- WNbGe2 (space group P-6m2): PET-OMAD-S (machine-learned potential) lowest zone-centre optic mode frequency (negative when imaginary) 155.0 cm-1
- Rh3AsP (space group I2_12_12_1), (100) biaxial strain, ε_∥ = +2.4%, ε_⊥ = 0: PET-OMat-S (machine-learned potential) (remark: without LO-TO splitting) highest phonon wavenumber at q = 0 (without LO–TO splitting) 345 cm-1
- Mg2YPd3 (space group P4/mmm): DFT (r2SCAN) phonon resistivity ρ_ph perpendicular to c at T = 300 K 10.13 uOhm cm, phonon-limited electrical resistivity ρ_c at 300 K 8.545 uOhm cm, total EPC strength λ 0.293, electronic mean free path ℓ at 300 K 12.32 nm
- Ca4Pt2FeNiN2 (space group I4/mmm), (001)-plane biaxial strain: -1.6%: MACE-MPA-0 (machine-learned potential) volume 17.1 A^3/atom
- PtTeBr2 (space group P2_1/m): rev-vdW-DF2 calculated minimum direct energy gap 1.197 eV
- Ge3C (space group R-3m): DFT (PBEsol) calculated density 5.556 g/cm³, average nearest-neighbor distance 2.121 Å, a-axis lattice constant 3.627 Å, c 36.19 Å, average Ge-site bond length (first coordination sphere) 2.238 Å
- B2 PdAl (space group Pm-3m): DFT (PBEsol) volume 14.1 A^3/atom
- La2Co3AgSi4 (space group C222): AM05 (remark: doubtful: it includes the strain energy of another functional's geometry) LaAg2Si2–LaCo2Si2 mixing energy (I4/mmm endmembers as reference) 80.57 meV atom⁻¹
- AuSn (space group P2/m): OFR2 (remark: doubtful: it includes the strain energy of another functional's geometry) E_f 0.03 eV atom⁻¹ [observed: AuSn (P63/mmc): formation enthalpy = -30.5 kJ/mol (at 273 K, by metal solution calorimetry)]
- ilmenite-type CaPbO3 (space group R-3): DFT (PBEsol) low-frequency dielectric constant 13.2
- Hf2Ge (space group I4/mcm): hybrid DFT (HSE06) (remark: without LO-TO splitting) highest phonon wavenumber at q = 0 (without LO–TO splitting) 253 cm-1
- MoAs2 (space group C2/m), +4.5% shear strain between [001] and [010]: DFT (PBEsol) lowest zone-centre optic mode frequency (negative when imaginary) 135.6 cm-1